Calculated properties

Q: What does hybrid DFT (HSE06) give for orthorhombic Ni2Ag6In (Immm)?
A: The DOS within ~0.2 eV of EF is 0.267 states/eV per atom.

Q: What does DFT (LDA) give for C30H12O4 (P-1) (remark: doubtful)?
A: The electron effective mass m* is 3.01 m0.

Task: estimate the EAM (force field) result for tetragonal Ta3Ni4 (I4/mmm) (-1% [100] uniaxial strain).
Answer: cell volume per atom 13.6 Å3/atom

Q: What does DFT-PBEsol give for Ca2Pd2InSn3 (Cm)?
A: The DOS within ~0.2 eV of EF is 0.382 states/eV per atom.

Q: What does r2SCAN+D4 give for C10H6I2N2O4 (P-1)?
A: The cell volume per atom is 13.2 Å3/atom.

Task: estimate the DFT-PBEsol result for monoclinic Cd2Al2SiGeO8F2 (C2) (-0.8% [010] uniaxial strain).
Answer: cell volume per atom 10.9 Å3/atom

Q: What does rev-vdW-DF2 give for triclinic W4S6TeSe (P1)?
A: The cell volume per atom is 19.3 Å3/atom.

Q: What does DFT (r2SCAN) give for orthorhombic RhNiPt2Al4 (Imm2) (-0.8% [010] uniaxial strain)?
A: The cell volume per atom is 13.5 Å3/atom.

Q: What does rigid-ion Morse (force field) give for tetragonal BST 50/50 (P4mm) (biaxial ε∥ = +0.8%, (001) plane) (remark: doubtful)?
A: The cell volume per atom is 12.5 Å3/atom.

Task: estimate the hybrid DFT (HSE06) result for tetragonal RuIn3 (P42/mnm) (biaxial ε∥ = +2%, (110) plane).
Answer: calculated E_gap 0.51 eV

Q: What does hybrid DFT (HSE06) give for A15 triniobium aluminide?
A: The calculated E_gap is 0.00 eV.
Experiment gives it a band gap of 0 eV (a metal, no gap).

Task: estimate the vdW-DF2 result for monoclinic C4HClN2S2 (P21/c) (at a pressure of 0.5 GPa).
Answer: cell volume per atom 16.5 Å3/atom
In the lab, C4HClN2S2 (P21/c) at ambient pressure shows a volume of 16.40 Å³/atom (100 K, diffraction).

Task: estimate the rVV10 result for trigonal Sn4TeS7 (P3m1) (ε_biax = +3% in the (0001) plane, all other strains zero) (remark: without LO-TO splitting).
Answer: ω_max(Γ) 278 cm⁻¹

Q: What does HISS give for LaMgBi2 (I4/mmm)?
A: The cell volume per atom is 30.2 Å3/atom.

Q: What does HISS give for monoclinic Sc2IrNi2Pt (C2/c)?
A: The DOS within ~0.4 eV of EF is 0.548 states/eV per atom.

Task: estimate the DFT (LDA) result for NaZnSeH (R-3m).
Answer: cell volume per atom 16.8 Å3/atom

Q: What does DFT-PBEsol give for Ga4Al2As3Bi3 (P3m1) (+5.4% shear strain between [11-20] and [0001])?
A: The energy difference ΔE with respect to the unstrained lattice is 5.932 meV atom⁻¹ and the τ is 1.242 GPa.

Task: estimate the HSE06@PBE result for an isolated sheet of aluminium monoselenide (under an in-plane biaxial strain of +1%).
Answer: calculated E_gap 2.63 eV

Task: estimate the hybrid DFT (HSE06) result for tetragonal NpNi2Ge2 (P4/mmm).
Answer: maximum local spin moment 3.239 Bohr magnetons

Task: estimate the OFR2 result for trigonal Hf2SnS2Se4 (P3m1).
Answer: orientationally averaged effective hole mass (harmonic average) 0.285 m0

Q: What does hybrid DFT (HSE06) give for tetragonal La4BiS7 (P-4m2)?
A: The DOS within ~0.4 eV of EF is 0.177 states/eV per atom.

Q: What does DFT (r2SCAN) give for tetragonal AuAg8 (I4/mmm) (biaxial ε∥ = +0.5%, (001) plane)?
A: The cell volume per atom is 17.4 Å3/atom.

Task: estimate the DFT-PBEsol result for PuRu2Si2 (Fmmm) (+2.4% biaxial strain in the (001) plane) (remark: not the ground state).
Answer: lattice parameter a 5.925 Å, lattice parameter b 5.947 Å, cell parameter along the c axis 9.447 Å, mass per unit volume 10.02 g/cm³, mean NN distance 2.538 Å and minimum first-shell distance around Pu 3.160 Å

Q: What does EAM (force field) give for W2NiAg (Pmm2) (at 4 GPa)?
A: The cell volume per atom is 15.7 Å3/atom.